DFT results

V3Mo2 (space group Fmmm) by GAM => density of states N(E) averaged over approximately EF ± 0.4 eV 1.146 states/eV per atom
Mo5Sc (space group P4/mmm) by HSE03 => density of states N(E) averaged over approximately EF ± 0.4 eV 0.696 states/eV per atom
ZnNiCoSc3 (space group I4/mmm) by DFT-LDA => density of states N(E) averaged over approximately EF ± 0.4 eV 0.688 states/eV per atom
In2CdNi9 (space group P-3m1), in the Pt9CdIn2 lattice by r2SCAN meta-GGA => density of states N(E) averaged over approximately EF ± 0.4 eV 1.072 states/eV per atom, spin polarization ratio near the Fermi energy -62.56 %, maximum site-projected spin moment 0.566 Bohr magnetons
Au4V (space group Fmmm) by AM05 => density of states N(E) averaged over approximately EF ± 0.4 eV 0.677 states/eV per atom
V2CrW3Pt6 (space group C2/m) by r2SCAN meta-GGA (remark: not the ground state) => density of states N(E) averaged over approximately EF ± 0.4 eV 0.665 states/eV per atom, spin polarization ratio near the Fermi energy 15.92 %, maximum site-projected spin moment 3.005 Bohr magnetons
GaPt2Mg2 (space group C2/m) by HSE06 hybrid DFT => density of states N(E) averaged over approximately EF ± 0.4 eV 0.271 states/eV per atom
In2CdCo6Sc3 (space group C2/m) by DFT-LDA => density of states N(E) averaged over approximately EF ± 0.4 eV 0.918 states/eV per atom
Cd2Au2La (space group Fmmm) by DFT-LDA => density of states N(E) averaged over approximately EF ± 0.4 eV 0.529 states/eV per atom
AlPt2Lu2 (space group C2/m) by HISS => density of states N(E) averaged over approximately EF ± 0.4 eV 0.457 states/eV per atom
Bi2HfCa (space group C2/m) by r²SCAN+SOC => density of states N(E) averaged over approximately EF ± 0.4 eV 0.267 states/eV per atom
ordered TiGe0.25Si1.75 (space group P4mm) by r2SCAN meta-GGA => density of states N(E) averaged over approximately EF ± 0.4 eV 0.707 states/eV per atom
CrO2 (space group Pa-3) by HSE06 hybrid DFT => density of states N(E) averaged over approximately EF ± 0.4 eV 0.027 states/eV per atom, spin polarization ratio near the Fermi energy 100 %, maximum site-projected spin moment 2.504 Bohr magnetons
Ag2Sr (space group C2/m) by DFT-LDA => density of states N(E) averaged over approximately EF ± 0.4 eV 0.373 states/eV per atom
Pd6CuAu2Zn3 (space group Cmmm), at 10 GPa by r2SCAN meta-GGA => density of states N(E) averaged over approximately EF ± 0.4 eV 0.246 states/eV per atom
PtNiSb2 (space group P-3m1) by r²SCAN+rVV10 => density of states N(E) averaged over approximately EF ± 0.4 eV 0.490 states/eV per atom
TiSi4TaC6 (space group P3m1), biaxial ε∥ = +2.4%, (10-10) plane by HSE06 hybrid DFT (remark: doubtful: the average over energy may be far from the value at the Fermi level itself, and can even change the other way) => density of states N(E) averaged over approximately EF ± 0.4 eV 0.149 states/eV per atom
Re9CN2 (space group P-62m) by HSE06 hybrid DFT => density of states N(E) averaged over approximately EF ± 0.4 eV 0.359 states/eV per atom, largest normal-mode wavenumber at the simulation cell's Brillouin-zone center 678.1 1/cm, enthalpy of mixing ΔH_mix from the P-6m2 end members Re3N and Re3C -4.550 meV/atom
CuIrSc2 (space group Immm) by r2SCAN meta-GGA => density of states N(E) averaged over approximately EF ± 0.4 eV 0.556 states/eV per atom
TiMoZrTe6 (space group R3) by DFT-LDA => density of states N(E) averaged over approximately EF ± 0.4 eV 0.617 states/eV per atom, maximum site-projected spin moment 0.000 Bohr magnetons
Mo2B (space group P-31m) by HSE06 hybrid DFT => density of states N(E) averaged over approximately EF ± 0.4 eV 0.412 states/eV per atom, Hill-averaged shear modulus GH 147.2 GPa, aggregate Young's modulus Y (VRH) 375.8 GPa, second-order elastic constant C11 449.1 GPa, second-order elastic constant C12 180.2 GPa, second-order elastic constant C13 199.6 GPa
Sr4Ir4TlCdSi2 (space group I4mm) by optB88-vdW => density of states N(E) averaged over approximately EF ± 0.4 eV 0.424 states/eV per atom
FeB2 (space group Pmmn) by HSE06 hybrid DFT => density of states N(E) averaged over approximately EF ± 0.4 eV 0.110 states/eV per atom
BiInO4 (space group C2/c) by GGA-PBEsol => density of states N(E) averaged over approximately EF ± 0.4 eV 0.411 states/eV per atom, Hill-averaged shear modulus GH 49.24 GPa, aggregate Young's modulus Y (VRH) 131.0 GPa, Poisson's ratio νH in the Hill approximation 0.330, longitudinal acoustic velocity (polycrystalline average) 4.773 km/s, aggregate shear-wave velocity VS 2.404 km/s
anti-NiAs-type NbN by r2SCAN meta-GGA => density of states N(E) averaged over approximately EF ± 0.4 eV 0.193 states/eV per atom, Drude ħω_p (rms average over x, y and z) 3.100 eV, ħω_p,ab 2.907 eV, c-axis Drude plasma frequency 3.455 eV, ⟨ρλ⟩ (orientational average) 25.00 10⁻¹⁶ Ω m², product of resistivity and electron mean free path in the ab plane 28.56 10⁻¹⁶ Ω m²; vs experimental value: NbN (Fm-3m): plasma energy 7.17 eV (film, 295 K, Drude-Lorentz fit to published optical spectra), plasma energy 8.89 eV (film, Drude-Lorentz fit to a published dielectric function), plasma energy 10.6 eV (film, ellipsometry)
Ag3CuNi (space group Cm) by GGA-PBEsol => density of states N(E) averaged over approximately EF ± 0.4 eV 0.572 states/eV per atom, Hill-averaged shear modulus GH 35.08 GPa, aggregate Young's modulus Y (VRH) 97.29 GPa, largest normal-mode wavenumber at the simulation cell's Brillouin-zone center 205.3 1/cm, enthalpy of mixing ΔH_mix from the I4/m end members NiCu4 and NiAg4 54.11 meV/atom, Poisson's ratio νH in the Hill approximation 0.387
InCuAgY (space group Imm2) by r²SCAN+D3(BJ)-ATM+SOC => density of states N(E) averaged over approximately EF ± 0.4 eV 0.335 states/eV per atom
CrC4 (space group Pnnm), in the CrB4 lattice by HSE06 hybrid DFT => density of states N(E) averaged over approximately EF ± 0.4 eV 0.252 states/eV per atom, largest normal-mode wavenumber at the simulation cell's Brillouin-zone center 1472 1/cm
Sr2Pd2Au2Si3Ge (space group C2) by r²SCAN+SOC => density of states N(E) averaged over approximately EF ± 0.4 eV 0.416 states/eV per atom, enthalpy of mixing ΔH_mix from the I-4m2 end members SrPdAuSi2 and SrPdAuGe2 -2.857 meV/atom
ordered NbS0.75Se1.25 (space group P3m1), uniaxial strain ∥ [1-100]: +2.4%, transverse dimensions constant by optB86b-vdW => density of states N(E) averaged over approximately EF ± 0.4 eV 0.742 states/eV per atom
AgMn3N (space group P-4m2) by PBEsol+SOC => density of states N(E) averaged over approximately EF ± 0.4 eV 0.835 states/eV per atom, maximum site-projected spin moment 2.875 Bohr magnetons, magnitude of the largest atomic orbital magnetic moment 0.014 Bohr magnetons; vs experimental value: AgMn3N (Pm-3m): ordered moment 3.1 μB (for Mn)
SnRhCa (space group P4/nmm) by r2SCAN meta-GGA => density of states N(E) averaged over approximately EF ± 0.4 eV 0.625 states/eV per atom, largest normal-mode wavenumber at the simulation cell's Brillouin-zone center 207.3 1/cm